We ran rev-vdW-DF2 on rhombohedral palladium aluminum iodide (Pd$_2$AlI$_2$) (R-3m, #166) and found that its net magnetic moment μ is 0.00 Bohr magnetons per atom.
When rhombohedral BaSbO$_3$ (R-3, #148) is calculated with G0W0 from r2SCAN, the calculated target G0W0 bandgap for the scissors-shifted spectrum is 1.80 eV and the calculated electronic energy gap E$_g$ in the G0W0 approximation is 1.80 eV. When BaSbO3 (breathing-distorted cubic perovskite, Fm-3m) is measured, the smallest direct gap is 2.54 eV (powder, 300 K, diffuse reflectance spectroscopy).
We ran DFT (PBEsol) on tetragonal La-In-Ga compound La$_6$InGa (P4/mmm, #123) and found that its net magnetic moment μ is 0.00 Bohr magnetons per atom.
When orthorhombic BaMgH$_2$F$_2$ (Cmc2$_1$, #36) is calculated with DFT (r2SCAN), the ε$_∞$ (r2SCAN) is 3.03.
When hexagonal sodium barium antimonide (NaBaSb) (P6$_3$/mmc, #194) is calculated with hybrid DFT (HSE06), the calculated E$_g$ (direct) is 1.18 eV.
We ran an independent-particle absorption spectrum (r2SCAN, shifted to HSE06's gap) on calcite-type AlBO3 (R-3c) and found that its abs. coeff. (589 nm) is 0.00 per μm, its double refraction for 589 nm light is 0.069 and its calculated absorption onset offset E$_{onset}$ − E$_g$ is 0.59 eV.
When YbNi2P2 (I4/mmm) is calculated with DFT (r2SCAN), the crystallographic density D$_x$ is 8.54 g/cc, the energy above the convex hull of competing phases is -47 meV per atom, the crystal binding energy relative to isolated atoms is 4.66 eV/atom and the DOS(E$_F$) is 0.54 per eV per atom.
When rhombohedral thallium niobium iodide (TlNbI$_6$) (R-3, #148) is calculated with r2SCAN+rVV10, the crystallographic density D$_x$ is 5.45 g/cc, the energy above the convex hull of competing phases is 44 meV per atom and the crystal binding energy relative to isolated atoms is 2.76 eV/atom.
We ran r2SCAN+rVV10 on triclinic barium bromide (BaBr$_3$) (P-1, #2) and found that its crystallographic density D$_x$ is 4.47 g/cc and its crystal binding energy relative to isolated atoms is 3.51 eV/atom.
We ran DFT (r2SCAN) on orthorhombic Te$_2$SeO$_7$ (Pnma, #62) and found that its ε$_{inf}$ is 3.88.
When Y2NH2 (P-3m1) is calculated with optB86b-vdW, the volume is 12.6 A^3/atom.
We ran r2SCAN+rVV10 on CsAu2PS4 (I222) and found that its net magnetic moment μ is 0.00 Bohr magnetons per atom.
When YRu2Si2 (I4/mmm) is calculated with DFT (PBEsol), the mean linear thermal expansion coefficient at 300 K (full QHA, PBEsol) is 7.0 ppm/K, the fraction of the positive thermal expansion canceled by negative-Grüneisen modes at 300 K (PBEsol) is 0.0 % and the magnitude of the average linear CTE at 300 K from PBEsol is 6.8 ppm/K.
We ran DFT (r2SCAN) on cubic Zr-In compound ZrIn$_3$ (Pm-3m, #221) and found that its crystallographic density D$_x$ is 8.07 g/cc, its energy above the convex hull of competing phases is 56 meV per atom, its crystal binding energy relative to isolated atoms is 3.50 eV/atom and its DOS(E$_F$) is 0.49 per eV per atom.
We ran optB86b-vdW on monoclinic thallium bismuth oxide (Tl$_5$BiO$_4$) (P2/m, #10) and found that its net magnetic moment μ is 0.00 Bohr magnetons per atom.
We ran DFT (r2SCAN) on monoclinic barium calcium molybdenum oxide (Ba$_3$CaMoO$_7$) (P2/m, #10) and found that its net magnetic moment μ is 0.00 Bohr magnetons per atom.
We ran DFT (r2SCAN) on orthorhombic ZrGeO$_4$ (zirconium germanate) (Cmmm, #65) (remark: without LO-TO splitting) and found that its highest Γ-point phonon frequency is 805 cm-1. As measured, ZrGeO4 (I41/a) has a highest zone-centre phonon of 802 cm⁻¹ (powder, Raman spectroscopy).
When hexagonal iron niobium nitride (FeNbN$_2$) (P6$_3$/mmc, #194) is calculated with DFT (r2SCAN), the enthalpy of formation is -0.69 eV/atom.
We ran hybrid DFT (HSE06) on rhombohedral NaSnCl$_3$ (sodium tin trichloride) (R3c, #161) and found that its enthalpy of formation is -1.41 eV/atom.
When Rb2TiOCl4 (P4mm) is calculated with hybrid DFT (HSE06), the calculated E$_g$ (direct) is 4.62 eV.
We ran hybrid DFT (HSE06) on trigonal copper indium chloride (Cu$_3$InCl$_6$) (P31m, #157) and found that its calculated E$_g$ is 2.01 eV.
We ran DFT (r2SCAN) on PtCd (P4/mmm) and found that its solar absorptivity of a planar surface is 35 %, its −ε′/ε″ (633 nm) is 0.39, its power reflection coefficient at 633 nm is 60 %, its daylight transmittance at a film thickness of 10 nm is 31 %, its reflectivity difference ΔR between polarisations at λ = 633 nm is 13 points and its E$_p$,mid/E$_p$,max of the three principal plasma energies is 0.82.
When triclinic MgS$_2$O$_7$ (magnesium pyrosulfate) (P-1, #2) is calculated with r2SCAN+rVV10, the lowest optical phonon frequency ω$_{opt}$(Γ) is 67 cm-1 and the highest zone-centre vibrational frequency including the LO shift is 1384 cm-1.
We ran vdW-DF3-opt2 on orthorhombic cesium tantalum niobium telluride (CsTaNbTe$_4$) (Pmm2, #25) and found that its crystallographic density D$_x$ is 6.58 g/cc, its energy above the convex hull of competing phases is 30 meV per atom and its DOS(E$_F$) is 0.53 per eV per atom.
When orthorhombic barium copper rhodium nitride (Ba$_2$CuRhN$_2$) (Pmmm, #47) is calculated with DFT (PBEsol), the square-wire resistivity ρ (w = 8 nm, T = 300 K) is 8.0 uOhm cm.
When cubic Na-Hg compound NaHg (Fd-3m, #227) is calculated with DFT (PBE), the crystallographic density D$_x$ is 7.27 g/cc, the energy above the convex hull of competing phases is 26 meV per atom, the crystal binding energy relative to isolated atoms is 0.86 eV/atom and the DOS(E$_F$) is 0.41 per eV per atom.
When tetragonal BaTaNF$_4$ (P4, #75) is calculated with DFT (r2SCAN), the volume is 16.2 A^3/atom.
When hexagonal Sr-Cu-Au compound SrCuAu (P-6m2, #187) is calculated with r2SCAN+rVV10, the net magnetic moment μ is 0.00 Bohr magnetons per atom.
We ran r2SCAN, from the Fermi surface on hexagonal Ca-Cu-Ga compound CaCu$_4$Ga (P-6m2, #187) and found that its mean free-carrier plasma frequency ω$_{pl}$ is 6.43 eV.
We ran rev-vdW-DF2 on rhombohedral GeSbTe (R-3m, #166) and found that its volume is 30.2 A^3/atom.
We ran DFT (r2SCAN) on orthorhombic MgSnO$_3$ (magnesium metastannate) (Pna2$_1$, #33) and found that its enthalpy of formation is -2.28 eV/atom.
We ran r2SCAN with independent particles and optB86b-vdW's gap on Ge2As2Te5 (P-3m1) and found that its electronic contribution to the relative permittivity at the independent-particle level is 74.94 and its spread in the absorption edge across light polarizations is 0.05 eV.